HSE12 predicts that Zr4GaSi [I422, No. 97] (external pressure of 3 GPa) has a density of states within about 0.2 eV of the Fermi energy of 0.527 states/eV per atom.
DFT-r2SCAN gives IrCu11 [C2/m, No. 12] a density ρ of 10.51 g/cm^3, a nearest-neighbor distance averaged over all atoms of 2.516 Å, an a-axis lattice constant of 8.497 Å, a lattice parameter b of 7.716 Å, a c-axis length of 4.383 Å and a ∠(a, c) of the conventional cell of 101.4 degrees.
PET-OMat-S (machine-learned potential) predicts that Mg6S3SeTe2 [Cm] (remark: without LO-TO splitting) has a highest phonon wavenumber at q = 0 (without LO–TO splitting) of 338 1/cm.
r2SCAN+rVV10 predicts that HgAlBr4 [P-1, No. 2] has a CBM effective mass of 1.33 m0.
HSEsol predicts that Ta2In2C [R-3m] has a density of states within about 0.2 eV of the Fermi energy of 0.291 states/eV per atom.
DFT-r2SCAN predicts that LiGaC [P63/mmc] has a calculated min. direct gap of 1.872 eV.
DFT-PBEsol gives Rb2CaMgBi2 [P-4m2] (remark: doubtful) a static relative permittivity of 13.9.
DFT-HSE06 predicts that PbHg2S3 [P3m1, No. 156] (at the lattice parameters of PbCd2S3) has a calculated bandgap of 1.28 eV.
MACE-MPA-0 (machine-learned potential) gives MgNiAgIn [P-42m, No. 111] a second-order elastic constant C44 of 50.73 GPa, a ν_H of 0.356, a longitudinal sound speed in the polycrystalline material of 4.001 km s⁻¹, a shear sound speed (polycrystalline) of 1.889 km s⁻¹ and an elastic-constant Debye temperature T_D of 246.1 K.
DFT-HSE06 predicts that Ga6AlN3As4 [Imm2, No. 44] has a calculated min. direct gap of 0.457 eV.
WC predicts that MnHg3Se4 [P-43m, No. 215] (antiferromagnetic order between adjacent (110) planes) (remark: doubtful: it includes the strain energy of another functional's geometry) has an E − E_FM (FM-initialized reference) of -21.85 meV per Mn atom.
MACE-MPA-0 (machine-learned potential) gives Nb4ZnC2As [P-6m2, No. 187] (remark: without LO-TO splitting) a highest phonon wavenumber at q = 0 (without LO–TO splitting) of 493 1/cm.
DFT-r2SCAN predicts that ScSb (scandium monoantimonide) [Pm-3m, No. 221] has a density ρ of 5.814 g/cm^3, a nearest-neighbor distance averaged over all atoms of 3.139 Å, an a-axis lattice constant of 3.624 Å and a ⟨d⟩ from the Sc site to its 8 NNs of 3.139 Å.
DFT-r2SCAN predicts that VTa3C3Si [R3m, No. 160] (at the lattice parameters of ZrTa3C3Si) has a density of states within about 0.2 eV of the Fermi energy of 0.573 states/eV per atom.
Experimentally, BaTiO3 (P4mm) has a highest zone-centre phonon of 515 cm⁻¹ (single crystal, Raman). DFT-PBEsol gives tetragonal BaTiO3 [P4mm] (remark: without LO-TO splitting) a highest phonon wavenumber at q = 0 (without LO–TO splitting) of 514 1/cm.
DFT-HSE06 predicts that Mg4Sn3S7 [Imm2, No. 44] (external pressure of 2 GPa) has an a-axis lattice constant of 3.768 Å, a lattice parameter b of 5.495 Å, a c-axis length of 27.42 Å, a density ρ of 3.965 g/cm^3, a nearest-neighbor distance averaged over all atoms of 2.612 Å and a minimum first-shell distance around Mg of 2.528 Å.
WC gives Mo3Pt12Al [P4/mmm] a net magnetic moment μ of 0.27 μ_B/atom.
HISS predicts that InGeBi [Cm, No. 8] has a calculated bandgap of 0.00 eV.
BLYP gives Sc2FeZn4Ge2 [I4/mmm, No. 139] (FM state) (remark: doubtful: it includes the strain energy of another functional's geometry) a formation enthalpy of -0.28 eV per atom.
DFT-r2SCAN gives VCo3 [Pm-3m, No. 221] (ε_biax = +3% in the (111) plane) a density of states within about 0.2 eV of the Fermi energy of 0.726 states/eV per atom, an average band velocity magnitude at E_F of 2.872 10⁵ m/s, an E_strain of 33.70 meV per atom and an average in-plane stress (σ_xx + σ_yy)/2 (tensile > 0) of 15.98 GPa.
DFT-r2SCAN predicts that FeCo3Si2 [C2/m, No. 12] (ordered C2/m structure with 47% unlike-atom pairs) (remark: doubtful) has a calculated bandgap of 0.00 eV.
DFT-HSE06 gives CuCd2GaS4 [I-42m, No. 121] (-1.5% axial strain in the [001] direction) a V/N of 22.1 Å3/atom.
MACE-MPA-0 (machine-learned potential) predicts that YSc2GaC [P4/mmm] has a second-order elastic constant C44 of 63.87 GPa, a ν_H of 0.190, a longitudinal sound speed in the polycrystalline material of 6.549 km s⁻¹, a shear sound speed (polycrystalline) of 4.051 km s⁻¹ and an elastic-constant Debye temperature T_D of 494.2 K.
PET-OMAD-S+D3(BJ) (machine-learned potential) predicts that HfW2S8 [P-3m1, No. 164] has a V/N of 23.2 Å3/atom.